DFT results

SnGeSSe (Pm) (+1.5% shear strain between [010] and [100]) was studied in GLLB-SC, where its theoretical E_gap equals 1.09 eV.

GeZr₂TiO₈ (Pmm2) was studied in MACE-MPA-0 (machine-learned potential), where its volume equals 11.0 Å³/atom.

disodium carbonate (C2/m) (-1% biaxial strain in the (010) plane) was studied in HSE06@PBE, where its theoretical lowest direct bandgap equals 6.204 eV.

Within DFT (PBEsol), In₂Sc₅N₇ (C2/m) (+0.8% biaxial strain in the (010) plane) is found to have a volume of 11.7 Å³/atom.

tetragonal zirconium oxide sulfide (+1.5% biaxial strain in the (001) plane, other dimensions held) was studied in DFT (PBE), where its electron effective mass equals 0.46 m₀.

Within DFT-LDA, GeSSe (I2₁2₁2₁) (remark: doubtful: it relaxed to a cell whose proportions differ from the given one's by over 8%) is found to have a volume of 23.6 Å³/atom.

Within DFT (PBE), Tl6Sb5Bi (P-4m2) (on the lattice of In6Sb5Bi) (remark: doubtful) is found to have a mean density of states in a window of roughly ±0.4 eV centred on EF of 0.179 states/eV per atom.

GeSi₂N₄ (R3m) (+2.4% uniaxial strain along [1-100]) was studied in CHGNet 0.3.0 (machine-learned potential), where its volume equals 9.2 Å³/atom.

Nb₃ZrSi₂Ge₂ (Pmm2) (-1.6% biaxial strain in the (001) plane) was studied in DFT (PBEsol), where its mean density of states in a window of roughly ±0.2 eV centred on EF equals 0.546 states/eV per atom and its half-trace of the in-plane stress tensor (compression negative) equals -5.608 GPa.

SnSi₆C₇ (R3m) was studied in GFN1-xTB (tight binding), where its harmonic average of the effective mass of holes over crystal directions equals 1.662 m₀.

In2GaAlP4 (Cm) (on the lattice of In2GaAlAs4) was studied in HSE06 hybrid DFT, where its theoretical lowest direct bandgap equals 1.409 eV.

Within DFT (PBEsol), Al₂InAsP₂ (Cm) is found to have an incompressibility of 75 GPa.

Within DFT (PBE), CuKH₃ (I4/mcm) (+3% biaxial strain in the (001) plane) (remark: without LO-TO splitting) is found to have an ω_max(Γ) of 1560 1/cm.

Within rigid-ion Morse (force field), Ge2SnSiO8 (Immm) is found to have an incompressibility of 259 GPa.

Within DFT (PBEsol), plumbous bromide (P4₂/mnm) (+0.5% biaxial strain in the (001) plane) is found to have a volume of 37.5 Å³/atom. In the lab, unstrained PbBr2 (Pnma) shows a volume of 30.32 Å³/atom (diffraction).

Hf₂CN (C2) was studied in SCAN, where its theoretical E_gap equals 0.00 eV.

GaW₃N (Pm3̄m) (-2.4% uniaxial strain along [001]) was studied in PET-OMat-S (machine-learned potential), where its volume equals 13.8 Å³/atom.

Within RPBE, InGa3B4O12 (R32) is found to have an electron effective mass of 0.47 m₀.

Within PET-OMat-S (machine-learned potential), BiSn (I4̄m2) is found to have a lowest optical phonon frequency at Γ (imaginary shown as negative) of 30.98 1/cm.

Within r2SCAN meta-GGA, an atomically thin sheet of ordered Hf₀.₅Zr₀.₅S₂ (+2.4% uniaxial strain along a shortest lattice vector) is found to have an electron affinity of 5.18 eV.

Within revPBE, Cd2Si2As3Cl3 (Cm) is found to have a mean density of states in a window of roughly ±0.2 eV centred on EF of 0.145 states/eV per atom.

SnCsI₂Br perovskite (P4/mmm) was studied in DFT (PBEsol), where its volume equals 44.0 Å³/atom.

Within r2SCAN meta-GGA, W₂ZrHfP₄ (Pmm2) is found to have a volume of 16.2 Å³/atom.

Within DFT (PBEsol), ordered Sc₀.₅Al₀.₅N (P3m1) (at 5 GPa) is found to have a lattice constant a of 3.318 Å, a unit-cell parameter c of 4.972 Å, a density of 3.502 g/cm3, a mean nearest-neighbor separation of 1.923 Å, a smallest first-neighbour distance of scandium of 1.993 Å and a longest Sc bond length in the first coordination shell of 2.127 Å.

PtNi₃ (P6̄m2) (on the lattice of Ni3Fe) was studied in DFT (PBE), where its net magnetization equals 0.52 Bohr magnetons per atom. When unstrained Ni0.75Pt0.25 (alloy) is measured, the saturation moment per atom is 0.44 μB.

Within PET-OMat-S (machine-learned potential), tausonite (strontium titanium trioxide) (+2% biaxial strain in the (110) plane, other dimensions held) is found to have a strain energy Es of 11.88 meV per atom and a half-trace of the in-plane stress tensor (compression negative) of 7.402 GPa.

Within DFT (PBEsol), ordered InP₀.₂₅As₀.₇₅ (R3m) is found to have a volume of 27.5 Å³/atom.

PbSiS₃ (R3c) was studied in DFT (PBEsol), where its theoretical lowest direct bandgap equals 1.381 eV.

TiSiC₂ (P6₃mc) was studied in PET-OMat-S (machine-learned potential) (remark: without LO-TO splitting), where its ω_max(Γ) equals 780 1/cm.

Within rev-vdW-DF2, AlB₄N₄Sb (Cm) is found to have a mean density of states in a window of roughly ±0.2 eV centred on EF of 0.140 states/eV per atom.

Sn2Ge3Si3 (P3m1) was studied in DFT (PBEsol), where its volume equals 24.4 Å³/atom.

HfZr3O8 (P-42m) (-3% biaxial strain in the (110) plane, other dimensions held) was studied in GW (G0W0@PBEsol), where its theoretical lowest direct bandgap equals 5.720 eV.